Simulation summary

When LiMn2AsO6 (space group P1) is calculated with r2SCAN+U, the computed band gap is 1.59 eV.
When NpTe2 (space group P4/nmm) is calculated with r2SCAN+rVV10, the total magnetic moment per atom is 1.33 Bohr magnetons per atom.
We ran DFT-HSE06 on Y2O2Te (space group I4/mmm) and found that its formation energy per atom is -3.14 eV/atom.
When MoMn3B4 (space group Pm) is calculated with DFT-r2SCAN, the density ρ is 6.97 g/cm3, the ΔE vs. competing phases is 24 meV per atom, the cohesive energy per atom is 5.47 eV/atom and the electronic DOS g(EF) is 0.24 per eV per atom.
When CuNbN2 (space group C2/m) is calculated with r2SCAN+rVV10, the formation energy per atom is -0.62 eV/atom.
When HfSe3 (space group P21/m) is calculated with HSE06+D3, the computed direct gap Eg^dir is 1.03 eV, the density ρ is 7.75 g/cm3 and the ΔE vs. competing phases is -58 meV per atom.
We ran r2SCAN+rVV10 on Na2O2 (space group Immm) and found that its total magnetic moment per atom is 0.00 Bohr magnetons per atom.
We ran a Pourbaix diagram (r2SCAN, with tabulated energies of ions and oxides) on TlHg2GaSe4 (space group P-421c) and found that its maximum fraction of atoms other than O and H dissolved or released as gas at pH 1 between −0.7 and 0.7 V is 75 %, its volume ratio of oxygen-containing solid products to the parent phase at its least stable potential between −0.7 and 0.7 V at pH 1 is 0.0 and its largest thermodynamic driving force for aqueous decomposition at pH 1 over the −0.7 to 0.7 V potential window is 0.38 eV/atom.
When hexagonal BaF2 is calculated with DFT-PBE, the total magnetic moment per atom is 0.00 Bohr magnetons per atom.
We ran DFT-r2SCAN on KPd2Ge2 (space group I4/mmm) and found that its G-modulus is 22 GPa and its Young's modulus of elasticity is 55 GPa.
When CoO2 (space group Pa-3) is calculated with r2SCAN+U, the formation energy per atom is -0.83 eV/atom.
We ran r2SCAN+U on KSrWMoO6 (space group F-43m) and found that its total magnetic moment per atom is 0.00 Bohr magnetons per atom.
We ran Boltzmann equation in PET-MAD, on a structure that the potential relaxed and DFT didn't on α-LiBO2 (temperature: 300) and found that its MLIP-BTE ⟨κ_lat⟩ at 300 K is 8.23 W/mK, its phonon thermal conductivity in the direction of highest conductivity at 300 K from Boltzmann transport calculations with an ML potential is 11.72 W/mK, its lattice contribution to the thermal conductivity at 300 K, minimized over direction (Boltzmann equation, ML interatomic potential) is 3.83 W/mK, its κL anisotropy (max/min) at 300 K from the phonon BTE with an ML potential is 3.06, its directionally averaged lattice thermal conductivity κL of the isotopically pure crystal at 300 K from the phonon BTE with an ML potential is 8.42 W/mK and its MLIP-predicted mean relative line width of the phonon modes at 300 K from the Peierls-Boltzmann equation is 2.8 %.
When Na3BiS3 (space group R3c) is calculated with DFT-PBE, the volume per atom is 23.5 Å^3/atom.
When CsCrF4 (space group C2/c) is calculated with r2SCAN+U, the total magnetic moment per atom is 0.50 Bohr magnetons per atom.
When Na2NiF4 (space group P21/c) is calculated with DFT-r2SCAN, the computed band gap is 3.37 eV.